- inverse spinel magnesium indium sulfide in Imma: HSE06+D3 G<sub>iso</sub> 29.7 GPa, polycrystalline Young's modulus E 79.5 GPa, aggregate Poisson's ratio 0.339
- C14 Laves phase NbFe2 in P63/mmc: B3LYP lattice constant a 4.991 angstrom, c 8.068 angstrom; vs measured: a = 4.83, c = 7.88 Å (C14 (MgZn2 type))
- o-Ni<sub>4</sub>B<sub>3</sub>: r²SCAN0 volume per atom 8.0 A^3/atom; vs measured: volume 8.36 Å³/atom (diffraction)
- FeSb2O4 in P42/mbc: vdW-DF2 volume per atom 17.3 A^3/atom; vs measured: volume 15.58 Å³/atom (diffraction)
- C15 GdIr<sub>2</sub>: vdW-DF3-opt2 lattice constant a 7.560 angstrom; vs measured: a = 7.55 Å (diffraction)
- Rb<sub>2</sub>AgVS<sub>4</sub> in Fddd: vdW-DF-cx lattice constant a 5.741 angstrom, unit-cell edge length b 13.252 angstrom, c 22.973 angstrom; vs measured: a = 5.82, b = 13.359, c = 23.184 Å (diffraction, on the paper's own axes)
- ZnWO4 in P2/c, on the r2SCAN structure: r²SCANh calculated minimum direct band gap 4.18 eV
- CsGdCdSe3 in Cmcm: LAK (remark: in its own antiferromagnetic order) total magnetic moment per atom 0.00 μB/atom
- Ni<sub>2</sub>MnIn in Fm-3m: HSEsol E<sub>form</sub> -0.33 eV per atom; vs measured: formation enthalpy -97.99 kJ/mol (298 K, direct reaction calorimetry)
- α-quartz-type gallium arsenate: r²SCAN c 11.448 angstrom; vs measured: a = 4.997, c = 11.386 Å (experimental value quoted from Cambon et al.)
- LaB<sub>6</sub> (lanthanum hexaboride) in Pm-3m: rVV10 lattice constant a 4.164 angstrom; vs measured: a = 4.156 Å (cubic hexaboride)
- tetragonal spinel lithium zinc niobate in P4<sub>3</sub>22: r²SCAN0 calculated electronic band gap 5.80 eV
- cubic scandium oxide in Ia-3: vdW-DF3-opt2 elastic constant C<sub>33</sub> 276 GPa, elastic constant C<sub>44</sub> 88.4 GPa, elastic constant C<sub>66</sub> 88.4 GPa
- mullite-type Bi<sub>2</sub>Ga<sub>4</sub>O<sub>9</sub>: vdW-DF3-opt2 G<sub>iso</sub> 51.5 GPa, polycrystalline Young's modulus E 130 GPa, aggregate Poisson's ratio 0.267, elastic constant C<sub>11</sub> 123 GPa, elastic constant C<sub>12</sub> 70.2 GPa, elastic constant C<sub>13</sub> 55.3 GPa
- NaCl-type ytterbium monosulfide: r²SCAN+rVV10 lattice constant a 5.524 angstrom; vs measured: a = 5.677 Å
- BaCuSF (barium copper sulfur fluoride) in P4/nmm: HSE calculated minimum direct band gap 2.83 eV; vs measured: band gap 3.2 eV (298 K, bulk sample, undoped)
- BaGa<sub>2</sub>Si<sub>2</sub>O<sub>8</sub> in C2/c: r²SCANh lattice constant a 13.473 angstrom, unit-cell edge length b 13.223 angstrom, c 8.736 angstrom, unit-cell angle β 100.85 deg
- cassiterite (tin dioxide): HSE06+D3 Debye temp. 557 K; vs measured: Debye temperature 570 K
- pretulite (scandium phosphate): PET-MAD, harmonic, on a structure that the potential relaxed and DFT didn't (remark: without LO-TO splitting) highest phonon wavenumber at q = 0 (without LO–TO splitting) 1037 1/cm
- BeAl6O10 in P21/c: B3LYP calculated electronic band gap 7.75 eV
- spinel tin nitride in Fd-3m: r²SCAN lattice constant a 9.045 angstrom; vs measured: a = 9.033 Å (powder X-ray diffraction)
- PbFeO(BO<sub>3</sub>) in Pnma: BLYP lattice constant a 7.482 angstrom, unit-cell edge length b 6.102 angstrom, c 8.504 angstrom; vs measured: a = 6.984, b = 5.974, c = 8.345 Å (diffraction, on the paper's own axes)
- CsBa2SnS4Cl in P21/c, on the r2SCAN+rVV10 structure: r²SCANh calculated minimum direct band gap 3.80 eV
- K<sub>3</sub>GdF<sub>6</sub> in P2<sub>1</sub>/c: r²SCAN+D3 E<sub>form</sub> -3.56 eV per atom